formula; space group; case; observed; method; remark; result
MgPbMn2Te4; R3m; -; -; r²SCAN; not the ground state; electron effective mass 0.71 m_e
C10H2I2O2S2; P2_1/c; -; volume 16.37 Å³/atom (93 K, diffraction); CHGNet 0.3.0+D3(BJ) (machine-learned potential); -; volume 15.3 Å³/atom
Si2C3; Imma; +2.4% biaxial strain in the (010) plane; -; HSE06+D3(BJ); -; computed band gap 0.00 eV
Hf2FeNi9; P4/mmm; -; -; LDA; -; "density of states within about 0.4 eV of the Fermi level 0.551 states/eV per atom; spin polarisation near the Fermi level -20.28 %; largest spin moment on one atom 3.023 μB"
CsKRhF6; P3m1; -; -; HSE; -; computed band gap 2.25 eV
LaCu2BiO2Te2; Cmm2; -; -; SevenNet-0 (machine-learned potential); -; volume 20.5 Å³/atom
zirconium orthogermanate; Pmmm; -; -; r2SCAN+rVV10; -; electron effective mass 0.31 m_e
Ru5Ir2Si2Ge2; P3m1; -; -; PET-OMat-S (machine-learned potential); without LO-TO splitting; highest zone-center phonon 350 cm-1